Simulation summary

Formula & Symmetry & Case & experimental value & Theory & Remark & Result \\
\hline
copper germanide (Cu$_3$Ge) & #187 & (0001) biaxial strain, ε = +1.5% & - & DFT (PBEsol) & - & theoretical band gap 0.00 eV \\
Al1 Bi6 Tl5 & #139 & - & - & PET-OMAD-S (machine-learned potential) & without LO-TO splitting & highest zone-center phonon frequency 113 cm⁻¹ \\
GaAl2As2Sb & P3m1 & - & - & DFT (LDA) & without LO-TO splitting & highest zone-center phonon frequency 370 cm⁻¹ \\
2H-silicon carbide & #186 & - & SiC (3C, F-43m): smallest direct gap 6.0 eV (298 K) & DFT (r2SCAN) & - & theoretical smallest direct gap 4.476 eV \\
natisite-type lithium titanium silicate & - & (001) in-plane biaxial strain of +1.5%, no out-of-plane cell relaxation & - & HSEsol & - & theoretical band gap 5.05 eV \\
α-quartz silica & - & (0001) biaxial strain, ε = -1.5% & unstrained SiO2 (P3221): volume 12.56 Å³/atom (298 K, diffraction) & Tersoff (force field) & - & volume 13.5 Å³ per atom \\
Cr1 Fe1 Hg1 Zn1 & #99 & external pressure of 8 GPa & - & RPBE & not the ground state & density of states within about 0.2 eV of the Fermi level 0.727 states/eV per atom; mean Fermi velocity 2.323 10⁵ m/s; spin polarisation near the Fermi level -44.20 %; largest spin moment on one atom 3.157 μB \\
Mn1 Nb1 O4 & #65 & - & - & DFT (PBE) & not the ground state & largest spin moment on one atom 3.204 μB \\
C2 Hf1 Ta1 & #186 & - & - & PET-MAD-S 1.6 (machine-learned potential) & doubtful: it relaxed to a cell whose proportions differ from the given one's by over 8% & elastic constant C44 89.16 GPa; Poisson's ratio (Hill average) 0.340; longitudinal speed of sound in a polycrystal 5.093 km/s; transverse speed of sound in a polycrystal 2.505 km/s; elastic Debye temperature 341.0 K \\
MnAgAl2 & P4/mmm & on the lattice of MnNiAl2 & - & DFT (PBE) & - & net magnetic moment 0.30 μB per atom \\
InGa3N4 & P3m1 & -3% uniaxial strain along [0001] & - & PET-OMat-S (machine-learned potential) & - & volume 12.6 Å³ per atom \\
Li1 Nb1 S3 & #161 & (0001) biaxial strain, ε = -3% & - & r2SCAN+D3(BJ)-ATM & - & hole mass (harmonic mean over directions) 0.647 m_e; energy relative to the unstrained cell 11.12 meV/atom; mean in-plane stress, positive in tension -3.213 GPa \\
CuZnTi2O6 & R3 & - & - & MACE-MPA-0 (machine-learned potential) & - & volume 10.6 Å³ per atom \\
Pb2 S3 Sn1 & #71 & (001) in-plane biaxial strain of +4.5%, no out-of-plane cell relaxation & - & DFT (PBE) & without LO-TO splitting & highest zone-center phonon frequency 182 cm⁻¹ \\
Ga1 N2 Y1 & #115 & - & - & MACE-MPA-0+D3(BJ) (machine-learned potential) & - & formation energy -0.92 eV per atom \\
Lu1 O7 Si2 Y1 & #5 & - & - & DFT (PBE) & - & hole mass (harmonic mean over directions) 2.513 m_e \\
yttrium orthoaluminate (YAlO$_3$) & #74 & - & - & B3LYP+D3(BJ)-ATM & - & theoretical band gap 6.45 eV \\
Cs2InSbBr6 & Fm-3m & -3% biaxial strain in the (111) plane, other dimensions held & - & hybrid DFT (HSE06) & - & theoretical band gap 0.00 eV \\
GeSi3 & Pmn21 & - & - & DFT (LDA) & - & hole mass (harmonic mean over directions) 0.187 m_e \\
Au1 Ni1 & #12 & (100) biaxial strain, ε = -3% & - & DFT (PBE) & - & net magnetic moment 0.24 μB per atom \\
Au2 Ge1 K2 Se4 & #70 & - & - & DFT (PBE) & - & volume 29.8 Å³ per atom \\
Ga1 Ge1 H1 Sr1 & #156 & - & - & hybrid DFT (HSE06) & - & theoretical smallest direct gap 1.229 eV \\
HfSnS4 & P-4m2 & - & - & DFT (PBE) & doubtful & density of states within about 0.2 eV of the Fermi level 0.101 states/eV per atom \\
Cl3 P3 Sr2 Zr2 & #38 & external pressure of 1 GPa & - & PET-OMAD-S (machine-learned potential) & - & volume 23.0 Å³ per atom \\